Simulation summary

| crystal | space group | method | V/N [A^3/atom] | experiment |
|---|---|---|---|---|
| InAlN2 | R-3m | PBE | 10.7 | - |
| orthorhombic Sr2CuO3 | #71 | PET-OMat-S (machine-learned potential) | 14.9 | volume = 14.54 Å³/atom (diffraction) |
| cubic MnFePdSi | #216 | PET-OMat-S (machine-learned potential) | 12.7 | - |
| monoclinic GaAlO3 | #12 | PBEsol | 10.1 | - |
| monoclinic ZnVF5 | #15 | MACE-MPA-0 (machine-learned potential) | 13.3 | - |
| HfGeSi2O8 | Pmmm | MACE-MPA-0 (machine-learned potential) | 9.6 | - |
| rhombohedral ordered Ba0.5Sr0.5O | #166 | rigid-ion Morse (force field) | 18.8 | - |
| β-WP2 | - | BLYP | 15.9 | volume = 14.64 Å³/atom (diffraction) |